With Boltzmann equation in r2SCAN, we obtain for Pb2MgWO6 in Pnma (temperature: 300) an isotropic average of the lattice thermal conductivity at 300 K at the r2SCAN level of 1.17 W/m·K, a smallest eigenvalue of the κ_L tensor at 300 K (r2SCAN-BTE) of 0.89 W/m·K, a highest-to-lowest directional ratio of lattice thermal conductivity κ_l at 300 K obtained by solving the BTE with r2SCAN force constants of 1.67, an average phonon linewidth-to-frequency ratio at 300 K from the Boltzmann transport equation with r2SCAN of 6.70 % and a proportion of κ_L due to wave-like phonon tunnelling at 300 K (Boltzmann equation, r2SCAN) of 45.00 %.

Calculations on monoclinic tungsten dioxide with r2SCAN+U yield an average volume per atom of 11.3 Å³ per atom. Experiment gives WO2 (P21/c) a volume of 11.09 Å³/atom (diffraction).

With r2SCAN, with HSE06's ε∞, we obtain for triclinic Ba3NbO6 in No. 1 a static dielectric constant κ of 21.6.

Calculations on MnTa2Si4N9 in P3m1 with r²SCAN yield an intermediate principal plasma energy normalized to the largest of 1, a solar-weighted absorptance of a planar surface of 76 %, a light transmittance τ_v of a layer of thickness 200 nm under daylight illumination of 22 %, a −ε_1/ε_2 at 555 nm of 0.00, an optical reflectivity at a wavelength of 555 nm of 21 % and a ΔR between polarizations at 555 nm of 1 points.

Calculations on Mn5Si3-type Y5Si3 with r²SCAN yield a shear modulus of 57 GPa and a Young's modulus of 136 GPa.

With r2SCAN+rVV10, we obtain for AlZrTe in P4/nmm an average volume per atom of 22.2 Å³ per atom.

With r2SCAN+rVV10, harmonic, we obtain for rhombohedral AgRhSe2 in No. 160 (element: Ag) a r2SCAN-calculated lowest optical vibrational frequency at Γ (minus sign for imaginary modes) of 38 cm⁻¹, a r2SCAN frequency of the highest-lying Γ phonon before the LO-TO correction of 258 cm⁻¹, a lowest phonon frequency at cell-doubling wave vectors from r2SCAN (negative values denote imaginary modes) of 4 cm⁻¹, a frequency of the most unstable phonon mode from r2SCAN (negative, or 0 if all modes are stable) of -16 cm⁻¹ and a r²SCAN maximum phonon frequency ω_max of 260 cm⁻¹.

With r²SCAN, we obtain for rhombohedral InAs2Se2 in No. 166 (spin-orbit: if heavy) an α²F-weighted log-average phonon energy from r2SCAN, including any correction for SOC of 6.6 meV, a r2SCAN London penetration depth λ_L in the clean limit, including any SOC correction of 71 nm, a coherence length ξ of the defect-free superconductor from r2SCAN, with any correction for spin-orbit interaction of 345 nm, a r2SCAN Fermi-surface spread of the superconducting gap Δ_k, including any spin-orbit correction of 51 % and a λ_ep⟨(ħω)²⟩ in r²SCAN, including any correction for spin–orbit coupling of 97 meV².

With r²SCAN, we obtain for a (013)-oriented surface of orthorhombic ScHfB4 in No. 51 a surface energy of 3.10 J/m^2.

With r2SCANh, we obtain for monoclinic CaCdTi2O6 in No. 6 an E_form of -3.01 eV/atom.

With r²SCAN, we obtain for tetragonal Ca4YIr in No. 87 an avg. imaginary dielectric constant from band-to-band transitions (800–2500 nm) of 31.1, a mean absorption cross section per unit volume of a small sphere in water at wavelengths from 700 to 1350 nm of 6.3 μm² per μm³ and a mean absorption cross section per unit volume of a small sphere in water at wavelengths from 400 to 700 nm of 38.1 μm² per μm³.

With r2SCAN+rVV10, we obtain for a (010)-oriented surface of monoclinic GaAlS3 in No. 8 a surface energy of 0.65 J/m^2.